Simulation summary

In experiments on unstrained Ti3O5 (C2/m), the volume is 10.93 Å³/atom (diffraction).
Task: estimate the r2SCAN result for monoclinic trititanium pentoxide (C2/m) (-0.5% biaxial strain in the (100) plane).
Answer: volume 11 Å³ per atom

Q: What does PBEsol give for monoclinic ordered SnGe0.5Si1.5N4 (Pm)?
A: The mean electron effective mass is 0.32 electron masses.

Task: estimate the PET-MAD-S 1.6 (machine-learned potential) result for triclinic PbGeSeS3 (P1).
Answer: shear modulus (Hill average) 9.64 GPa, Young's modulus (Hill average) 24.34 GPa, Poisson's ratio (Hill average) 0.262, longitudinal speed of sound in a polycrystal 2.608 km/s, transverse speed of sound in a polycrystal 1.481 km/s and elastic Debye temperature 160.2 K

Task: estimate the PET-MAD-S 1.6 (machine-learned potential) result for rhombohedral ordered CdS0.6Se0.4 (R3m).
Answer: volume 27 Å³ per atom

Task: estimate the PBEsol result for hexagonal AuNi2Sn (P-6m2).
Answer: calculated band gap 0.0 eV

Q: What does PBEsol give for monoclinic ordered Cd0.5Zn0.5S (Cm) (+0.5% uniaxial strain along [001])?
A: The lattice constant a is 13.05 Å, the lattice constant b is 3.916 Å, the lattice constant c is 6.914 Å, the density is 4.613 g/cm³, the mean distance to the nearest neighbour is 2.371 Å and the shortest distance from S to its first shell of neighbours is 2.317 Å.

In experiments on Ag (Fm-3m), the shear modulus is 28.6 GPa, the Young's modulus is 82.7 GPa (fcc), the C11 is 123 GPa, the C12 is 93.4 GPa (fcc, 298 K) and the C44 is 46.12 GPa (single crystal, 293 K, adiabatic).
Q: What does RPBE give for Ag (Fm-3m)?
A: The mean Fermi velocity is 13.75 10⁵ m/s, the shear modulus (Hill average) is 23.58 GPa, the Young's modulus (Hill average) is 63.88 GPa, the elastic constant C11 is 90.26 GPa, the elastic constant C12 is 64.63 GPa and the elastic constant C44 is 35.44 GPa.

Q: What does r²SCAN+rVV10 give for orthorhombic WSnO4 (+2.4% biaxial strain in the (010) plane)?
A: The mean electron effective mass is 2.06 electron masses.

In experiments on HfO2 (phase not stated), the band gap is 5.6 eV.
Q: What does LDA give for tetragonal hafnia (P4_2/nmc)?
A: The calculated band gap is 4.6 eV.

Q: What does PBE give for InAlN2 (P3m1) (-1% biaxial strain in the (0001) plane)?
A: The volume is 13 Å³ per atom.

Task: estimate the PET-MAD-S 1.6 (machine-learned potential) result for a two-dimensional crystal of titanium diselenide (+3% biaxial strain in its plane) (remark: without LO-TO splitting).
Answer: highest zone-center phonon frequency 297 cm⁻¹

Task: estimate the LDA result for Hf2Zr2N3 (R3m).
Answer: volume 13 Å³ per atom